Simulation summary

[revTPSS] TiS2 (titanium disulphide) (I4_1/amd): calculated electronic band gap = 0.00 eV; vs lab value: TiS2 (P-3m1): band gap = 0.2 eV (approximate, degenerate semiconductor)
[PBE+D3(BJ)] InAlPAs (P3m1), -0.75% biaxial strain in the (0001) plane: calculated electronic band gap = 1.20 eV
[r²SCAN] Al2 As1 P1 (P3m1), biaxial ε∥ = +2.4%, (11-20) plane: calculated electronic band gap = 1.83 eV
[PBEsol] AlBN2 (R3m), +1.5% biaxial strain in the (0001) plane: calculated electronic band gap = 2.91 eV
[GW (G0W0@PBE)] LaScO3 (lanthanum scandium oxide) (P-6m2): calculated electronic band gap = 2.97 eV; vs lab value: LaScO3 (Pnma): band gap = 6.0 eV (onset of optical conductivity)
[PBE0@PBE] zinc-blende ZnO, uniaxial strain ∥ [001]: +2%, transverse dimensions constant: calculated electronic band gap = 3.11 eV; vs lab value: unstrained ZnO (zinc blende, F-43m): band gap = 3.27 eV
[PBE] γ-vanadium dihydride (Fm-3m), biaxial ε∥ = -1%, (001) plane: calculated electronic band gap = 0.00 eV
[LDA] B2NAs (P-4m2): calculated electronic band gap = 0.00 eV
[PBE] Al4As3P (P-43m): calculated electronic band gap = 1.37 eV
[PBEsol] wulfenite (lead molybdenum oxide): calculated electronic band gap = 2.53 eV
[HSE06+D3(BJ)] Ca1 Ga1 Ge1 H1 (P3m1): calculated electronic band gap = 0.79 eV
[PBE] Nb1 P2 Ta1 (P4/mmm): calculated electronic band gap = 0.00 eV
[HSE06] pyrite-type nickel diphosphide: calculated electronic band gap = 0.00 eV; vs lab value: NiP2 (monoclinic, C2/c): band gap = 0.5 eV (polycrystal, thermal gap, extrapolated to 0 K, resistivity versus temperature)
[PBE] Ge2 Hf1 Si2 Ti1 (F222): calculated electronic band gap = 0.00 eV
[mBJ] Li2O (dilithium oxide) (Fm-3m), biaxial ε∥ = +2%, (001) plane: calculated electronic band gap = 7.17 eV; vs lab value: unstrained Li2O (Fm-3m): optical gap = 6.6 eV (optical absorption)
[PBEsol] GeSiC2 (R3m), -2.4% biaxial strain in the (11-20) plane (remark: doubtful: the gap is so narrow that the bands may be crossed or inverted): calculated electronic band gap = 0.12 eV
[HSE06] C (carbon) (R-3m), biaxial ε∥ = -3%, (0001) plane: calculated electronic band gap = 0.00 eV; vs lab value: unstrained C (phase not stated): band gap = 5.4 eV
[PBE0@PBE] Li1 N2 P1 (I-42d), under 20 GPa pressure: calculated electronic band gap = 5.65 eV
[PBE] 3C-carborundum (F-43m), under 9 GPa pressure: calculated electronic band gap = 1.35 eV; vs lab value: SiC (cubic 3C zincblende, F-43m) at ambient pressure: band gap = 2.4 eV
[PBE] C15 LaRu2: calculated electronic band gap = 0.00 eV; vs lab value: band gap = 0 eV (Laves, a metal, no gap)
[PBE] wurtzite CdSe (P63mc), at 2 GPa: calculated electronic band gap = 0.61 eV; vs lab value: CdSe (hexagonal, P63mc) at ambient pressure: band gap = 1.74 eV
[LDA] osarsite (OsAsS) (P2_1/c): calculated electronic band gap = 1.23 eV; vs lab value: optical gap = 1.3 eV (298 K, approximate value, diffuse reflectance)
[PBEsol] rock-salt strontium monoselenide, -0.8% uniaxial strain parallel to [110]: calculated electronic band gap = 2.00 eV; vs lab value: unstrained SrSe (NaCl structure, Fm-3m): band gap = 3.81 eV (2 K, indirect, X-Gamma)
[HSE06@PBE] Li3Sb (Fm-3m): calculated electronic band gap = 1.21 eV; vs lab value: band gap = 1.25 eV (β)